Calculations on Mg₃Sc₂Ru (P4/mmm) with PET-OMat-S (machine-learned potential) yield a V/N of 21.2 Å3/atom.
Calculations on Hf₂AlSi₂ (Immm) (+1.6% biaxial strain in the (010) plane) with r²SCAN+SOC yield a V/N of 16.8 Å3/atom.
With DFT (r2SCAN), we obtain for RuRh2Al3 (P4/mmm) a V/N of 13.2 Å3/atom.
With DFT (PBEsol), we obtain for Ta₂WTi (F4̄3m) a V/N of 16.7 Å3/atom.
With r²SCAN+SOC, we obtain for Sn₆S₅Se (P3̄m1) a V/N of 24.9 Å3/atom.
With hybrid DFT (HSE06), we obtain for SnPb₃Se₂Te₂ (Fmm2) a V/N of 32.3 Å3/atom.
With revTPSS, we obtain for cubic antiperovskite K₃OI a V/N of 30.7 Å3/atom. As measured, K3OI (Pm-3m) has a volume of 29.49 Å³/atom (diffraction).
Calculations on TiSnTe₂Se₂ (C2) with DFT (PBEsol) yield a V/N of 31.1 Å3/atom.
Calculations on Ba₂CuS₃ (Immm) with r²SCAN+SOC yield a V/N of 26.9 Å3/atom.
Calculations on Rb₂LaBiTeS₃ (Pm) with PET-OMAD-S (machine-learned potential) yield a V/N of 31.4 Å3/atom.
With SevenNet-l3i5 (machine-learned potential), we obtain for Cs₂TaOBrF₄ (I4mm) a V/N of 28.5 Å3/atom.
With rev-vdW-DF2, we obtain for PtTe (P4₂/mmc) a V/N of 27.5 Å3/atom. Experiment gives PtTe (P63/mmc) a volume of 19.93 Å³/atom (diffraction).
With MACE-MPA-0 (machine-learned potential), we obtain for As₂O₂Se (I4/mmm) a V/N of 14.8 Å3/atom.
Calculations on V2IrCu (P4/mmm) with DFT (LDA) yield a V/N of 12.7 Å3/atom.
With mBEEF, we obtain for MoCdInF₆ (P312) a V/N of 18.8 Å3/atom.
Calculations on MgAl₂Ge₂ (P3̄m1) with DFT (r2SCAN) yield a V/N of 19.6 Å3/atom.